Compound	Space group	Case	Method	Volume [Å³/atom]	expt.
CuCoNi	I4mm	-	DFT-PBEsol	10.7	-
orthorhombic GaAlSb2	Ima2	-	DFT (LDA)	28.3	-
orthorhombic TaTi3Si4	Pmmm	-1.2% biaxial strain in the (100) plane	DFT (LDA)	14.0	-
tetragonal Y2PdInSi4	P4/mmm	-	DFT-PBEsol	18.1	-
trigonal Zn2SSe	P3m1	-1.5% uniaxial strain along [11-20]	DFT-PBEsol	20.7	-
hexagonal GaN	-	+4.5% biaxial strain in the (0001) plane	MACE-MPA-0 (machine-learned potential)	12.6	unstrained GaN (P63mc): volume = 11.52 Å³/atom (diffraction)
B20 CoSi	P213	-1.5% uniaxial strain along [110]	PET-MAD-S 1.6 (machine-learned potential)	10.4	-
trigonal Mg2STe	P3m1	-	PET-OMat-S+D3(BJ) (machine-learned potential)	27.2	-
Zr3TiO8	P-4m2	at 2 GPa	DFT-PBEsol	10.6	-
monoclinic KYHg2Cl8	Cm	-	DFT-PBEsol	33.3	-
orthorhombic Ni2GeSi	Pmc21	-1% biaxial strain in the (100) plane	DFT-PBE	12.9	-
monoclinic Ni8Ge3Si5	Pm	-	PET-OMat-S (machine-learned potential)	12.7	-